1. YHf₂B₆ [No. 191]: r2SCAN meta-GGA volume per atom 10.6 Å³/atom
2. SmInS3 [Pnma]: r2SCAN+rVV10 volume per atom 20.9 Å³/atom
3. K₂Sn₂O₃ [No. 199]: r2SCAN+rVV10 volume per atom 20.3 Å³/atom; vs lab value: K2Sn2O3 (R-3m): volume 21.28 Å³/atom (diffraction)
4. Mg₂CdZnS₄ [No. 121]: r2SCAN meta-GGA volume per atom 22.4 Å³/atom
5. Dy₃GaTe₂ [No. 12]: r2SCAN meta-GGA volume per atom 28.2 Å³/atom
6. SrHfS₃ [No. 62]: HSE06+D3 volume per atom 21.5 Å³/atom
7. Ga₂SnTe [No. 122]: r2SCAN meta-GGA volume per atom 29.9 Å³/atom
8. NbPSe [No. 71]: r2SCAN meta-GGA volume per atom 17.6 Å³/atom; vs lab value: volume 17.15 Å³/atom (diffraction)
9. ReGe₂ [No. 12]: r2SCAN meta-GGA volume per atom 16.1 Å³/atom
10. Zn₃BeSe₄ [No. 121]: r2SCAN+rVV10 volume per atom 20.9 Å³/atom
11. Mg₄CdSe₅ [No. 82]: r2SCAN meta-GGA volume per atom 26.8 Å³/atom
12. trigonal BaSi₂ [No. 164]: r2SCAN meta-GGA volume per atom 25.5 Å³/atom; vs lab value: volume 25.20 Å³/atom (diffraction)
13. Li2CrF6 [P42/mnm]: r2SCAN+U volume per atom 10.2 Å³/atom; vs lab value: Li2CrF6 (P21/c): volume 10.38 Å³/atom (diffraction)
14. Cu₂MgSiTe₄ [No. 82]: HSE06 hybrid DFT volume per atom 28.1 Å³/atom
15. Na₂ZnGeO₄ [No. 31]: r2SCAN meta-GGA volume per atom 13.2 Å³/atom; vs lab value: Na2ZnGeO4 (Pc): volume 13.26 Å³/atom (diffraction)
16. Er₃Ni₂Ga₄ [No. 174]: r2SCAN meta-GGA volume per atom 17.9 Å³/atom